Computed values

r²SCAN gives Cu3AgPb2S4Se2 (P1) a computed band gap of 0.00 eV.

revM06 predicts that kesterite CZTS (uniaxially strained by -3.6% along [110]) has a computed band gap of 3.13 eV.

HSE12s predicts that Pu2O2Te (P-3m1) (remark: doubtful) has a computed band gap of 0.00 eV. Experimentally, Pu2O2Te (I4/mmm) has a band gap of 0.65 eV (resistivity against temperature).

HSE predicts that ZnCu2O3 (Cmmm) has a computed band gap of 0.00 eV.

MVS predicts that Ba3Mn2O7 (Imm2) has a computed band gap of 0.00 eV.

r²SCAN predicts that La2Y4Li5Au (I4/mmm) has a computed band gap of 0.00 eV.

r²SCAN gives UNi2P2O10 (P-1) a computed band gap of 1.33 eV.

LDA gives ordered W0.75Mo0.25O3 (I4mm) a computed band gap of 0.20 eV.

GGA-PBEsol gives Cd2HgZnTe4 (Pm) a computed band gap of 0.32 eV.

GGA-PBEsol gives ordered AlP0.2Sb0.8 (R3m) (+0.5% equibiaxial strain in (0001)) a computed band gap of 0.24 eV.

HSE gives HfNi2Al5 (I4/mmm) a computed band gap of 0.00 eV.

PBEsol+SOC predicts that zirconium monophosphide (ZrP) (P6_3/mmc) has a computed band gap of 0.00 eV.

PBEsol+DMFT gives niobium monoxide (NbO) (Pm-3m) ([001]–[110] shear strain: +6.75%) a computed band gap of 0.00 eV. Measurements on unstrained NbO (NaCl type, Pm-3m) find a band gap of 0 eV (a metal, no gap).

HSE12s+SOC predicts that BaLuP2O8 (P-3m1) (pressure: 8 GPa) has a computed band gap of 0.00 eV.

GW (G0W0 from r2SCAN) predicts that Y2CoAgO6 (R-3) (at the lattice parameters of Y2CoCuO6) (remark: doubtful) has a computed band gap of 0.65 eV.

r2SCAN+rVV10 gives RhTeCl (C2/m) (+3.6% shear strain between [001] and [010]) (remark: doubtful: the k-points may have missed a band edge, or a crossing of bands) a computed band gap of 0.91 eV. Experiment gives unstrained RhTeCl (C2/m) a band gap of 0.7 eV (295 K, transmission EELS excitation onset).